First-principles data

- CoCuO4 [I41md]: MS0 (remark: doubtful: the run may have ended in a false, metastable or unconverged electronic or spin state) magnetic moment per atom 0.46 μB per atom
- rock-salt SrO: HSE06 hybrid DFT calculated band gap 4.77 eV; vs measured: band gap 5.7 eV
- rhombohedral Bi₂Se₃ [R3̄m], +1% uniaxial strain along [11-20]: HSE06+D3 calculated lowest direct band-gap energy E_dir 0.897 eV, energy difference ΔE with respect to the unstrained lattice 0.610 meV per atom, axial stress under uniaxial loading (tensile positive) 0.669 GPa; vs measured: unstrained Bi2Se3 (R-3m): optical gap 0.29 eV (295 K, onset of interband absorption in infrared transmittance)
- MgLuCu₂ [P4/mmm]: r2SCAN meta-GGA calculated band gap 0.00 eV
- Co2AlSi [Fm-3m], spins alternating (111) planes: DFT (PBEsol) V/N 10.7 Å^3/atom
- Zr₇Mn₂ [C2/m]: r2SCAN meta-GGA V/N 20.2 Å^3/atom
- Pd₄Ni₄Si₃Ge [I4mm]: DFT (PBEsol) (remark: without LO-TO splitting) highest-frequency Γ mode without LO–TO splitting 424 1/cm
- Pb₂Cd₂HgSe₅ [Cm]: DFT (PBEsol) ΔEf -0.36 eV per atom